CuGa5Te8 (P-42m, tetragonal), point defect Va_{Te}⁰ (next to 3 Ga), pure-element reservoirs, 28-atom supercell by PBEsol -> defect formation enthalpy ΔHf 2.07 eV
Mn (Fm-3m, cubic), point defect Fe_{Mn}, 1/27 substitution by PBEsol -> DOS within ~0.4 eV of EF 1.452 states/eV per atom
ScSbSe2Te (P1), Sn substituting for Sb (next to 6 Se), 1 in 6 by HSE06+D3(BJ) -> theoretical E_LUMO − E_HOMO 0.000 eV
SrCa5S6 (C2/m, monoclinic) by PBEsol -> speed of sound (shear waves, polycrystal) 3.737 km/s, Debye temperature (elastic) 432.7 K
ZnCN2 (I-42d), (110) surface, 12.4 Å film by EV93 -> electron affinity χ 2.15 eV
Ge3Si2C (P3m1, trigonal), (11-20) facet, t_film = 3.7 Å by PET-MAD-S 1.6 (machine-learned potential) -> surface energy γ 0.60 J m-2
SnGeSi2O8 (P2), neutral O vacancy (site 1 of 4), 24-atom cell, from the pure elements by PBEsol+D3 (remark: doubtful: it includes the strain energy of another functional's geometry) -> defect formation enthalpy ΔHf 4.60 eV
Y2Rh3GaGe4 (P-4m2, tetragonal), point defect Va_{Rh}⁰ (4-fold site), pure-element reservoirs, 30-atom supercell by r2SCAN -> defect formation enthalpy ΔHf 1.35 eV
Sn2PtSe4S2 (C2/m, monoclinic) by vdW-DF-cx (remark: doubtful: it includes the strain energy of another functional's geometry) -> Sn2PtS6–Sn2PtSe6 mixing energy (C2/m endmembers as reference) 10.69 meV/atom
Pt2NiAl3 (P-4m2, tetragonal), point defect Zn_{Pt}, 1/8 substitution by PET-MAD-S 1.6 (machine-learned potential) -> energy of substitution 2.20 eV
Ca3SiO (Pm-3m), Sb substituting for Si, 1 in 7 by r2SCAN -> a-axis lattice constant 4.707 angstrom, average of the 12 shortest interatomic distances from the doping site 3.394 angstrom, ΔV/V (per-atom volumes) 0.698 %
LaV2Si2C (P4/mmm, tetragonal), point defect Va_{V}⁰, supercell of 24 atoms by r2SCAN -> spin polarization ratio near the Fermi energy 13.33 %, cell spin magnetic moment 5.725 Bohr magnetons, maximum spin magnetic moment on a single atom 0.792 Bohr magnetons
SrCa2Zn3 (P4/mmm, tetragonal), (110) facet, t_film = 5.2 Å by PBEsol -> work function Φ 2.96 eV
Zr4ZnGa (P4/mcc, tetragonal) by r2SCAN -> DOS within ~0.4 eV of EF 1.079 states/eV per atom
Y2ScHf3Ir6 (Immm) by HSE06 -> DOS within ~0.4 eV of EF 0.381 states/eV per atom, ScHfIr2–YHfIr2 mixing energy (I4/mmm endmembers as reference) 2.112 meV/atom
Sc3Pd2Cu (P-3m1, trigonal), (10-10) facet, t_film = 4.0 Å by PBEsol -> surface energy γ 1.52 J m-2
Pt5In (P-62m, hexagonal), point defect Co_{Pt} (next to 3 In and 9 Pt), doped with 20% cobalt by PBEsol+DMFT -> maximum long-time d-shell magnetic moment in the paramagnetic phase 1.748 Bohr magnetons, largest instantaneous d-electron local moment 1.916 Bohr magnetons
CdHgZn3Se5 (Imm2, orthorhombic) by PBEsol -> a-axis lattice constant 4.098 angstrom, length of lattice vector b 4.099 angstrom, c 29.36 angstrom, D_calc 6.088 g/cm³, mean nearest-neighbour (NN) spacing 2.487 angstrom, shortest interatomic distance d_min 2.449 angstrom
BaAuO2 (R-3m), (11-20) surface, 4.2 Å film by PBEsol -> theoretical band gap Eg 0.00 eV
Mo3S5Se (P3m1, trigonal), point defect Bi_{Mo} (site 2 of 3), 1/12 substitution by rVV10 (remark: doubtful) -> energy of substitution 5.84 eV
WCr3 (P4/mmm, tetragonal), point defect Va_{Cr}⁰ (next to 8 Cr), 32-atom supercell, W-rich conditions by SevenNet-0 (machine-learned potential) -> defect formation enthalpy ΔHf 2.20 eV
SnHgS2 (P-3m1, trigonal), (11-20) facet, t_film = 9.1 Å by HSE06 -> electron affinity χ 4.31 eV
Pd4Ag (Immm, orthorhombic), (001) facet, t_film = 13.8 Å by N12 (remark: doubtful: it includes the strain energy of another functional's geometry) -> surface energy γ 1.77 J m-2
FeNi2 (I4/mmm, tetragonal) by LDA -> total magnetic moment per atom 1.19 Bohr magnetons per atom [measured: FeNi2 (alloy, Fm-3m): saturation moment per atom = 1.444 μB (2 K, SQUID)]
Co2Ni3PtSi6 (Pm) by PET-OMat-S (machine-learned potential) -> enthalpy of formation -0.47 eV atom⁻¹
TiPt2CuAl2 (P2/m), (110) surface, 3.8 Å film by HSEsol -> theoretical band gap Eg 0.00 eV
Li2TlMnBr6 (P-1, triclinic), (100) facet, t_film = 5.2 Å by LDA (remark: doubtful: it includes the strain energy of another functional's geometry) -> surface energy γ 0.24 J m-2
Ca3Ga5 (P21/m, monoclinic), point defect Si_{Ga} (site 1 of 3), 1/20 substitution by PET-OMAD-S (machine-learned potential) -> energy of substitution -0.06 eV
Hf3IrAl3Si2 (P-62m, hexagonal), (10-10) facet, t_film = 5.7 Å by r2SCAN -> theoretical band gap Eg 0.00 eV
TiMo2Al8 (Cm, monoclinic), point defect Ta_{Ti}, 1/5 substitution by rev-vdW-DF2 (remark: doubtful: it includes the strain energy of another functional's geometry) -> energy of substitution 0.30 eV
GaNbO4 (C2/m, monoclinic) by r2SCAN+D3(BJ) -> theoretical max. energy gap near EF 4.057 eV, theoretical E_LUMO − E_HOMO 4.057 eV
MgTaGe (P4/nmm, tetragonal) by HSE06 (remark: doubtful: it includes the strain energy of another functional's geometry) -> enthalpy of formation -0.30 eV atom⁻¹